We ran PBE on cubic MnZn4 [Im-3m] (remark: not the ground state) and found that its computed band gap is 0.00 eV.
When unstrained GeS (orthorhombic layered, Pnma) is measured, the hole mass is 1.59 m_e (along b, 77 K, ARPES). We ran PBEsol on α-germanium monosulfide (+3% biaxial strain in the (100) plane, other dimensions held) (remark: doubtful) and found that its directionally averaged hole effective mass (harmonic mean) is 0.550 m_0.
We ran PBEsol on orthorhombic TiMoN [F222] and found that its atomic volume is 11.7 Å^3/atom.
We ran rev-vdW-DF2 on Tl2As2SnS6 [P-3] and found that its ΔH_f is -0.41 eV/atom.
We ran PBEsol on orthorhombic Al3NP2 [C222] (-1% uniaxial strain along [100]) and found that its strain energy per atom is 0.566 meV/atom and its uniaxial tensile stress (negative in compression) is -1.070 GPa.
When LaYAl2O6 [R32] (-1% uniaxial strain along [0001]) is calculated with PET-MAD-S 1.6 (machine-learned potential), the strain energy per atom is 1.202 meV/atom and the uniaxial tensile stress (negative in compression) is -3.678 GPa.
When hexagonal AuPbO2 [P63/mmc] is calculated with MACE-MPA-0 (machine-learned potential), the atomic volume is 18.9 Å^3/atom.
We ran PET-MAD-S 1.6 (machine-learned potential) on a 2D form of MoSe2 (molybdenum diselenide) and found that its mean 2D Young's modulus is 97.80 N/m.
We ran GFN1-xTB (tight binding) on a 2D form of Ti2S3Se (-1% uniaxial strain along a shortest lattice vector) and found that its strain energy per atom is 0.549 meV/atom and its in-plane uniaxial stress (+ tensile, − compressive) is -0.487 N/m.
When tetragonal IrCoAl2 [P4/mmm] is calculated with PBE, the net magnetization is 0.06 μB per atom.
When wurtzite ZnTe [P63mc] is calculated with PW91, the softest optical mode frequency at q = 0 (negative if unstable) is 44.79 cm^-1.
We ran PBEsol on a 2D form of MoTe2 (molybdenum ditelluride) (+1.5% biaxial strain in its plane) and found that its avg. NN distance r_NN is 2.717 Å, its distance between the outermost atomic planes is 4.065 Å, its shortest Te–neighbor distance in the first coordination shell is 2.676 Å and its distance from Te to its farthest first-shell neighbor is 2.823 Å.